DFT results

With PBE+D3(BJ), we obtain for 2H-SnS2 (P-3m1) an a of 3.667 Å, a cell length c of 5.800 Å, a density of 4.495 g cm⁻³, a mean nearest-neighbor separation of 2.582 Å, a shortest S–X distance (X in the first shell) of 2.582 Å and a longest S–neighbour distance in the first coordination sphere of 2.582 Å. As measured, SnS2 (P-3m1) has a = 3.649 Å (powder X-ray diffraction) and a density of 4.46 g/cm³ (berndtite (beta)).
Calculations on Ti₂WGe₆ (C222, #21) ((001) in-plane biaxial strain of +1.5%) with DFT (LDA) yield a theoretical VBM–CBM gap of 0.00 eV.